DFT results

Q: What does DFT (PBEsol) give for a freestanding sheet of tin magnesium oxide (SnMgO2) (cell parameters taken from SnCdO2)?
A: The calculated Eg (direct) is 3.245 eV.

Task: estimate the r2SCANh result for Ta2O4S in C2/m.
Answer: calculated Eg (direct) 0.671 eV

Q: What does DFT-LDA give for KAs4O6I in P6/mmm?
A: The calculated Eg (direct) is 2.607 eV.

Q: What does DFT (PBE) give for MgLa2TiO6 in P21/c?
A: The calculated Eg (direct) is 3.197 eV.

Task: estimate the r2SCAN meta-GGA result for Si2GeN4 in P21/m.
Answer: calculated Eg (direct) 4.351 eV

Q: What does GLLB-SC give for CuPt-ordered GaAlAs2 in R3m?
A: The calculated Eg (direct) is 1.289 eV.

Q: What does DFT (PBE) give for a freestanding sheet of In3GaTe2Se2 (+2% in-plane uniaxial strain perpendicular to the shortest lattice vector)?
A: The calculated Eg (direct) is 1.262 eV.

Q: What does r2SCAN meta-GGA give for CsSr2AsI2 in P-6m2?
A: The calculated Eg (direct) is 0.851 eV.

Q: What does DFT (PBE) give for a freestanding sheet of AlBN2?
A: The calculated Eg (direct) is 3.569 eV.

Q: What does GLLB-SC give for Cd6S5Se in P3m1 (+1.6% biaxial strain in (10-10), no Poisson relaxation)?
A: The calculated Eg (direct) is 1.744 eV.

Task: estimate the PBE+U result for lead zirconium oxide (PbZrO3) in Pm-3m (cell parameters taken from PbTiO3).
Answer: calculated Eg (direct) 2.471 eV

Task: estimate the HSE06@PBE result for hafnium tin carbide (HfSnC2) in Cm (shear strain of +4.5% between the [010] and [001] directions).
Answer: calculated Eg (direct) 2.728 eV

Q: What does r2SCAN+D3(BJ) give for gallium aluminum phosphide (Ga2AlP3) in I-4m2?
A: The calculated Eg (direct) is 2.111 eV.

Q: What does DFT (PBEsol) give for CdSiO3 in R32 (on the lattice of ZnSiO3)?
A: The calculated Eg (direct) is 2.994 eV.
Experiment gives unstrained CdSiO3 (P21/c) a band gap of 5.1 eV (powder, 10 K, synchrotron UV-VUV luminescence excitation edge).

Task: estimate the HSE06@PBE result for magnesium tin oxide (Mg2SnO4) in Pbam.
Answer: calculated Eg (direct) 4.371 eV

Q: What does HSE06@PBE give for indium aluminum oxide (InAlO3) in R3?
A: The calculated Eg (direct) is 4.370 eV.

Q: What does HSEsol give for hafnium zirconium titanium oxide (Hf2ZrTiO8) in Pmm2 (at p = 4.5 GPa)?
A: The calculated Eg (direct) is 4.456 eV.

Task: estimate the rSCAN result for Cs2SnPbI6 in P4/m.
Answer: calculated Eg (direct) 1.222 eV
When Cs2SnPbI6 (alloy, Pnma) is measured, the band gap is 1.35 eV (film, optical absorption onset).

Task: estimate the DFT (PBE) result for RbScHf2O6 in Amm2 (on the lattice of KScHf2O6).
Answer: calculated Eg (direct) 3.641 eV

Q: What does AM05 give for cubic BaTiO3 in Pm-3m (-3.6% uniaxial strain along [110])?
A: The calculated Eg (direct) is 1.634 eV.
In the lab, unstrained BaTiO3 (Pm-3m) shows a band gap of 3.41 eV (thermal gap from high-temperature equilibrium conductivity (above 600 C), conductivity minimum vs PO2).

Q: What does HSE06@PBE give for indium gallium aluminum oxide (InGa2AlO6) in R3?
A: The calculated Eg (direct) is 4.426 eV.

Task: estimate the GW (G₀W₀@PBE) result for the Ca-Mg-Bi compound CaMg2Bi2 in P-3m1.
Answer: calculated Eg (direct) 1.079 eV

Q: What does HSE06 hybrid DFT give for Mg2SnSiAs4 in I-4 (-3% biaxial strain in (110), no Poisson relaxation)?
A: The calculated Eg (direct) is 1.934 eV.

Task: estimate the r2SCAN0 result for FeAsCl in Pmn21 (at p = 5 GPa).
Answer: calculated Eg (direct) 2.758 eV

Q: What does GW (G₀W₀@PBE) give for rock-salt RbF in Fm-3m?
A: The calculated Eg (direct) is 8.803 eV.
Experiment gives it an optical gap of 9.5 eV (lowest absorption peak).

Q: What does GLLB-SC give for CdZnSnO4 in Imma?
A: The calculated Eg (direct) is 2.125 eV.

Q: What does GW (G₀W₀@PBEsol) give for sodium bismuth sulfide (NaBiS2) in R-3m (-1.5% (0001) biaxial strain)?
A: The calculated Eg (direct) is 2.356 eV.
In the lab, NaBiS2 (alloy, Fm-3m) shows a band gap of 1.4 eV (nanostructure, optical absorption).

Q: What does PBE+D3(BJ) give for AlSbO4 in P3221?
A: The calculated Eg (direct) is 2.686 eV.

Q: What does GW (G₀W₀@PBEsol) give for lanthanum tantalum oxide (LaTaO4) in P-4m2?
A: The calculated Eg (direct) is 3.950 eV.

Q: What does HSE06@PBE give for sodium beryllium antimonide (NaBeSb) in P63/mmc (-1.6% (0001) biaxial strain)?
A: The calculated Eg (direct) is 2.121 eV.

Task: estimate the r2SCAN meta-GGA result for 4H-SiC in P63mc ([0001] axis strained uniaxially by -0.8%).
Answer: calculated Eg (direct) 3.824 eV
In the lab, unstrained SiC (cubic, F-43m) shows a smallest direct gap of 6.0 eV (300 K).

Task: estimate the HSE06@PBE result for SnGeSSe in Pm (+2% (001) biaxial strain).
Answer: calculated Eg (direct) 1.394 eV